Simulation summary

| formula | space group | case | theory | calculated energy gap [eV] | experiment |
|---|---|---|---|---|---|
| KNa₂OPS₃ | Cm, #8 | +4.5% (001) biaxial strain, out-of-plane dimension fixed | AM05 | 2.95 | - |
| Ba3SrTa2O9 | P-3m1 | +2.4% biaxial strain in the (10-10) plane, other dimensions held | HSE | 5.00 | - |
| CsCl-type BrCs | - | - | MS2 | 5.23 | band gap = 7.5 eV (mean value) |
| CuRhTi₄ | P4/mmm, #123 | - | LAK | 0.00 | - |
| SSn₃Te₂ | Cm, #8 | - | r²SCAN | 0.34 | - |
| AgCuMnS₄Sb | I4̄, #82 | - | GGA-PBEsol | 0.00 | - |
| Ge₂O₇Sb₂ | C2/m, #12 | pressure: 12 GPa | DSH | 3.19 | - |
| CdO₃Ti | Cmc2₁, #36 | - | HSE | 3.69 | CdO3Ti (Pnma): band gap = 2.8 eV (powder, diffuse reflectance) |